First-principles data

| Compound | Space group | System | Method | Remark | Result | measured |
|---|---|---|---|---|---|---|
| Ca₂AuIn | P4/mmm | - | r2SCAN | doubtful: the k-mesh, or the interpolation on it, may be too coarse | lattice constant a 3.637 Å; c lattice constant 7.842 Å | - |
| CuSiO3 | Pmma | -3% uniaxial strain along [010] | r2SCAN+D3(BJ) | not the ground state | lattice constant a 8.579 Å; b 2.744 Å; c lattice constant 4.702 Å; density ρ 4.190 g cm⁻³; average nearest-neighbour interatomic distance 1.677 Å; d_min(Si–first shell) 1.613 Å | CuSiO3 (orthorhombic, CuGeO3 type, Pmma): a = 8.774, b = 2.833, c = 4.636 Å (powder, standard setting, X-ray diffraction, on the paper's own axes) |
| B₄P₃Sb | Amm2 | uniaxial strain ε = +0.75% along [100] | r2SCAN | - | lattice constant a 3.356 Å; b 6.682 Å; c lattice constant 9.456 Å; density ρ 4.040 g cm⁻³; average nearest-neighbour interatomic distance 1.993 Å; d_min(B–first shell) 1.926 Å | - |
| ordered HgCl₁.₅I₀.₅ | Pmm2 | - | r2SCAN+D3(BJ) | - | lattice constant a 4.414 Å; b 4.452 Å; c lattice constant 9.118 Å; density ρ 5.879 g cm⁻³; average nearest-neighbour interatomic distance 2.591 Å; average distance between Cl and its 2 nearest neighbours 2.552 Å | - |
| Zn₄S₂SeTe | R3m | - | r2SCAN | - | lattice constant a 3.992 Å; c lattice constant 39.12 Å; density ρ 4.911 g cm⁻³; average nearest-neighbour interatomic distance 2.396 Å | - |
| MgCdZn₂S₄ | P-42m | under biaxial strain of -2% in the (001) plane | HSE06 | - | lattice constant a 5.464 Å; c lattice constant 5.782 Å; density ρ 3.807 g cm⁻³; average nearest-neighbour interatomic distance 2.384 Å; d_min(Cd–first shell) 2.514 Å; largest Cd–ligand distance in the first coordination shell 2.514 Å | - |
| V₄AuC₂S | P-6m2 | - | r2SCAN | - | lattice constant a 3.042 Å; c lattice constant 11.79 Å; density ρ 8.030 g cm⁻³; average nearest-neighbour interatomic distance 2.171 Å | - |
| AgBrCl | P2₁/m | - | r2SCAN+D3(BJ) | - | lattice constant a 6.717 Å; b 3.653 Å; c lattice constant 6.952 Å; density ρ 4.814 g cm⁻³; average nearest-neighbour interatomic distance 2.515 Å; ∠(a, c) of the conventional cell 115.5 deg | - |